| crystal | symmetry | functional | remark | V/N [Å^3/atom] | measured |
|---|---|---|---|---|---|
| ZnMoO4 | P-1 | DFT-LDA | - | 14 | volume = 14.27 Å³/atom (diffraction) |
| Ce$_{3}$Ga$_{3}$Ge$_{2}$O$_{10}$S$_{3}$ | #190 | vdW-DF3-opt2 | - | 16 | - |
| L21 Ni$_{2}$VSn | - | PBE0 | - | 14 | volume = 13.74 Å³/atom (diffraction) |
| HfAu$_{2}$ | #139 | RPBE | - | 19 | - |
| Hf$_{5}$Sn$_{3}$ | #193 | OFR2 | - | 21 | volume = 21.79 Å³/atom (diffraction) |
| C15 ScAl2 | Fd-3m | DFT (PBE) | - | 18 | - |
| alpha-dibismuth trimolybdenum dodecaoxide | - | PBE+D3 | D3 may have made this false; it relaxed far from the starting structure | 15 | volume = 13.99 Å³/atom (diffraction) |
| Li$_{2}$In$_{2}$GeSe$_{6}$ | #9 | rVV10 | - | 27 | volume = 25.68 Å³/atom (296 K, diffraction) |
| GdFeO3-type YTiO$_{3}$ | - | DFT-LDA | - | 11 | volume = 11.55 Å³/atom (293 K, diffraction) |
| layered perovskite distrontium ruthenate | - | PBE+D3 | - | 14 | volume = 13.75 Å³/atom (diffraction) |
| α-cadmium sulphate | - | revTPSS | - | 13 | volume = 12.12 Å³/atom (diffraction) |
| ScNi2 | Fd-3m | PET-OMat (a learned potential that was trained on PBE), at its own relaxed structure and not DFT's | - | 14 | volume = 13.84 Å³/atom (diffraction) |